Benchmark for Cs5CaNi4F15 (P63/mmc)

Volume. Calculations give 16.96 Å³/atom with r²SCAN+U. Experiment gives 17.04 Å³/atom (300 K, diffraction).